First-principles data

TaCoSi (Cmcm) was studied in r²SCAN, where its bulk modulus equals 252 GPa.
FeVO4 (Cmmm) was studied in PET-OMat-S (machine-learned potential), where its bulk modulus equals 172 GPa. In experiments on FeVO4 (P2/c), the bulk modulus is 174 GPa (high-pressure powder XRD).
Fe5Co3 (I4/mmm) was studied in r²SCAN, where its bulk modulus equals 205 GPa.
TiMnAg6 (P4/mmm) was studied in MACE-MPA-0 (machine-learned potential), where its bulk modulus equals 85 GPa.
TaW2 (Fd-3m) was studied in PET-MAD-S 1.6 (machine-learned potential), where its bulk modulus equals 251 GPa.
Within r²SCAN, NaZnBiSb (I4/mmm) is found to have a bulk modulus of 26 GPa.
Within PET-OMat-S (machine-learned potential), RuCo3Ni3 (R3m) is found to have a bulk modulus of 188 GPa.
Within r²SCAN, CoAl2 (I4/mmm) is found to have a bulk modulus of 158 GPa.
Ca8Rh (Fm-3m) was studied in PBEsol, where its bulk modulus equals 20 GPa.
RuO2 (C2/m) was studied in MACE-MPA-0 (machine-learned potential), where its bulk modulus equals 149 GPa. In the lab, RuO2 (P42/mnm) shows a bulk modulus of 270 GPa.
ScRh2CuB (P4/mmm) was studied in PET-OMat-S (machine-learned potential), where its bulk modulus equals 169 GPa.
TiMoTaSe6 (P3m1) was studied in r2SCAN+rVV10, where its bulk modulus equals 42 GPa.
Within vdW-DF2, KAuH3 (I4/mmm) is found to have a bulk modulus of 20 GPa.
antiperovskite Sc3InN (Pm-3m) was studied in HSE06, where its bulk modulus equals 115 GPa.
Within PBEsol, ZnGaSnBi3 (Imm2) is found to have a bulk modulus of 40 GPa.
Y3ZnGa2 (I4/mmm) (I4/mmm-type order, 67% pairs of dissimilar atoms) was studied in PET-MAD-S 1.6 (machine-learned potential), where its bulk modulus equals 62 GPa.